Simulation summary

SrCuSbOSe$_2$ (space group #11) / HSE06 / calculated minimum direct energy gap: 2.06 eV
Mn$_2$FeO$_6$ (space group #7) / r2SCAN+U / calculated minimum direct energy gap: 0.41 eV
Cu$_2$WO$_4$ (space group #42) / r2SCAN / calculated minimum direct energy gap: 0.14 eV [measured: Cu2WO4 (P1): band gap 1.97 eV (powder, diffuse reflectance)]
Cs4IBr3 (space group Pm-3m) / HSE06 / calculated minimum direct energy gap: 5.19 eV
technetium triiodide (space group #59) / r2SCAN / calculated minimum direct energy gap: 0.27 eV
Cu$_2$MnSiS$_4$ (space group #31) / r2SCAN+rVV10 / calculated minimum direct energy gap: 1.63 eV
Cs$_2$MgBr$_4$ (space group #139) / HSEsol / calculated minimum direct energy gap: 5.19 eV / ρ: 4.04 g cm⁻³ / formation energy ΔE$_{cp}$ relative to the most competing phases: 4 meV per atom
Al3SiO5N (space group P1) / HSE06 / calculated minimum direct energy gap: 6.52 eV
KMn$_4$BiAs$_2$ (space group #99) / r2SCAN+rVV10 / calculated minimum direct energy gap: 0.11 eV
LuTiTaO$_6$ (space group #4) / PBE / calculated minimum direct energy gap: 3.43 eV
Ba$_3$MnSe$_5$ (space group #140) / r2SCAN+rVV10 / calculated minimum direct energy gap: 0.27 eV
vacancy-ordered double perovskite cesium hafnium bromide / HSE06 / calculated minimum direct energy gap: 4.39 eV
HeCs$_2$SiF$_6$ (space group #71) / r2SCAN0 / calculated minimum direct energy gap: 10.26 eV / ρ: 3.52 g cm⁻³ / formation energy ΔE$_{cp}$ relative to the most competing phases: 53 meV per atom
K$_2$LiLuP$_2$ (space group #72) / r2SCANh / calculated minimum direct energy gap: 2.31 eV / ρ: 3.32 g cm⁻³
AgBe2InTe4 (space group I-42m, No. 121) / HSE06 / calculated minimum direct energy gap: 2.08 eV
Ca$_2$MnTcO$_6$ (space group #14) / r2SCAN / calculated minimum direct energy gap: 1.04 eV
KIF$_2$ (space group #166) / PBE / calculated minimum direct energy gap: 1.75 eV
Cs$_4$SrSn$_3$Se$_9$ (space group #146) / HSE06 / calculated minimum direct energy gap: 2.63 eV
lithium perrhenate (space group #186) / HSE06 / calculated minimum direct energy gap: 5.98 eV
Rb$_2$Hg$_2$MnS$_4$ (space group #15) / r2SCAN / calculated minimum direct energy gap: 1.91 eV
Ba2IrCl (space group R-3m, No. 166) / HSE06 / calculated minimum direct energy gap: 1.46 eV
PbLuAuSe$_3$ (space group #63) / HSE06 / calculated minimum direct energy gap: 1.86 eV
Rb$_2$NdScSe$_4$ (space group #166) / HSE06 (remark: 4f levels left out) / calculated minimum direct energy gap: 3.03 eV
caesium hydrogen selenate (space group #14) / r2SCAN+rVV10 / calculated minimum direct energy gap: 4.70 eV
Na5NpO6 (space group C2/m) / HSE06 / calculated minimum direct energy gap: 3.26 eV
NaCaCl$_3$ (space group #63) / PBEsol / calculated minimum direct energy gap: 5.08 eV
potassium tetrafluoroiodate (space group #140) / PBE / calculated minimum direct energy gap: 2.90 eV
Zn$_3$PI$_2$Br (space group #6) / HSEsol / calculated minimum direct energy gap: 2.61 eV / bandgap calculated with spin–orbit coupling (SOC): 2.53 eV / ρ: 4.77 g cm⁻³ / formation energy ΔE$_{cp}$ relative to the most competing phases: 10 meV per atom
Si5O7Cl6 (space group C2) / r2SCAN / calculated minimum direct energy gap: 6.61 eV
Cs2AgTeCl (space group P-6m2) / HSE06 / calculated minimum direct energy gap: 1.71 eV
CaCo$_2$MnO$_6$ (space group #176) / r2SCAN / calculated minimum direct energy gap: 1.89 eV
CoFeCl6 (space group R3) / r2SCAN+U / calculated minimum direct energy gap: 2.26 eV